Q: What does GGA-PBEsol give for CuF3 [R-3c] (+1.2% biaxial strain in the (10-10) plane)?
A: The volume per atom is 12 Å3/atom.

Task: estimate the vdW-DF-cx result for ordered PbZn₂S₂.₅Se₀.₅ [R3m].
Answer: volume per atom 25 Å3/atom

Q: What does GGA-PBEsol give for InAl₂AsSb₂ [Cm]?
A: The calculated electronic band gap is 0.0 eV.

Task: estimate the PET-MAD-S 1.6 (machine-learned potential) result for BaMgSe₂ [R3m].
Answer: lowest ω_opt(Γ) (< 0 if imaginary) 99.90 1/cm

Q: What does r²SCAN give for Ba2Au2Zn [Immm]?
A: The electron-phonon interaction constant lambda is 0.392 and the electron mean free path (EMFP) at 300 K is 6.545 nm.

In experiments on In0.2Ga0.8As (alloy, F-43m), the band gap is 1.13 eV (film, 300 K, direct, epitaxial single crystal on (100) GaAs, n = 1e17 to 1e18 cm-3, electroreflectance).
Q: What does HSE give for ordered In₀.₂Ga₀.₈As [R3m]?
A: The calculated direct band gap is 0.830 eV.

Q: What does HSE give for RhCuTe4 [P2/m] (remark: without LO-TO splitting)?
A: The highest-frequency Γ mode without LO–TO splitting is 232 1/cm.

In experiments on Ti3Ga (P63/mmc), the volume is 16.54 Å³/atom (diffraction).
Task: estimate the r²SCAN result for Ti₃Ga [Pm3̄n].
Answer: volume per atom 16 Å3/atom